CoNiCu2 (Pmmm) | PBEsol | total magnetic moment per atom: 0.5 μ_B/atom
Si(001) surface, H-terminated 10.9 Å slab | HSE06@PBE | calculated electronic band gap: 1.8 eV [experiment: bulk Si (diamond cubic, Fd-3m): band gap = 1.12 eV (300 K, absorptance spectroscopy with Tauc analysis)]
Nb6Fe7 (R-3m, #166) | r²SCAN (remark: doubtful) | volume: 14 Å³ per atom
ordered Mg0.5Zn0.5Te(11-20) surface (P3m1, #156), 4.4 Å slab | PBEsol | ionization potential: 5.8 eV
InN(11-20) surface, 7.1 Å slab | PBEsol | calculated electronic band gap: 0.5 eV [experiment: bulk InN (P63mc): band gap = 0.7 eV (approximate)]
Al2O3 (R3m, #160) | PET-MAD-S 1.6 (machine-learned potential) | volume: 9 Å³ per atom [experiment: Al2O3 (R-3c): volume = 8.48 Å³/atom (diffraction)]
Nb2GaC (P6_3/mmc, #194), neutral H at an interstitial site (H_i), 32 atoms per supercell | LDA | maximum host-atom displacement Δr_max: 0.087 Å
MgCu2O4 (C2/c, #15) | PBE | a-axis length: 7.705 Å | cell length b: 9.433 Å | c-axis length: 5.448 Å
ZnInAlO4 (R3m, #160) | HSE06 | calculated minimum direct band gap: 3.463 eV
Al4P2AsSb (Cm), (010) surface, 10.1 Å film | r2SCAN+rVV10 | calculated minimum direct band gap: 1.137 eV
HfSiC2(11-20) surface (P3m1, #156), 8.3 Å slab | PBEsol | electron affinity: 3.1 eV
B1 LiCl, Pt substituting for Li (Pt_Li), 1 out of 16 | PBE (remark: doubtful: it includes the strain energy of another functional's geometry) | substitution energy E_sub: 5.8 eV
NiAl3 (R-3m), (11-20) surface, 4.2 Å film | PBEsol | calculated electronic band gap: 0.0 eV [experiment: bulk NiAl3 (Pnma): band gap = 0 eV (metallic, no gap)]
InAlAsSb (R3m), (11-20) surface, 6.5 Å film | PBEsol | electron affinity: 4.8 eV
Ga2AlN3 (Cm, #8), neutral Ga vacancy (V_Ga) (site 4 of 4), relative to the pure elements, supercell of 24 atoms | MS2 (remark: doubtful: it includes the strain energy of another functional's geometry) | energy of formation: 6.8 eV
Pb2Sn2S3Se (P1, #1), neutral Pb vacancy (V_Pb) (next to 5 S and 1 Se), relative to the pure elements, supercell of 32 atoms | PBE (remark: doubtful: it includes the strain energy of another functional's geometry) | energy of formation: 1.0 eV
IrGe(001) surface (Pnma, #62), 12.5 Å slab | r²SCAN | average nearest-neighbor distance: 2.463 Å | film thickness (nucleus to nucleus): 11.15 Å | shortest interatomic contact: 2.434 Å
TiVSiGe (Pmm2, #25), Ag substituting for Ti (Ag_Ti) (next to 4 Ge, 2 Si and 6 Ti), 1 out of 8 | PBE (remark: doubtful) | substitution energy E_sub: 2.1 eV
beta-GaSe (P6_3/mmc, #194), As substituting for Se (As_Se), 1 out of 16 | PBE+D4 (remark: doubtful) | M_tot per cell: 0.212 Bohr magnetons | largest atomic spin magnetic moment: 0.060 Bohr magnetons
TeSe (C2, #5) | rVV10 | Debye temperature ΘD from the average sound velocity: 173.2 K
HfZr2Se6 (C2/m, #12), isolated sheet, 2-layer | LDA (remark: doubtful: the gap is so narrow that the bands may be crossed or inverted) | calculated minimum direct band gap: 0.290 eV
ScAlN2 (Pmmm), neutral Sc vacancy, under +1.6% of biaxial strain in the (100) plane ({110} on the underlying cubic axes), 64-atom cell | PBEsol (remark: doubtful) | M_tot per cell: 0.477 Bohr magnetons | largest atomic spin magnetic moment: 0.122 Bohr magnetons
HfSSe, sheet | AM05 | electron affinity: 5.1 eV
GeSb2Te4 (R-3m, #166), neutral Ge antisite on the Sb site (Ge_Sb), 28 atoms per supercell | PBE (remark: doubtful: the average over energy may be far from the value at the Fermi level itself, and can even change the other way) | mean density of states in a window of roughly ±0.4 eV centred on EF: 0.429 states/eV per atom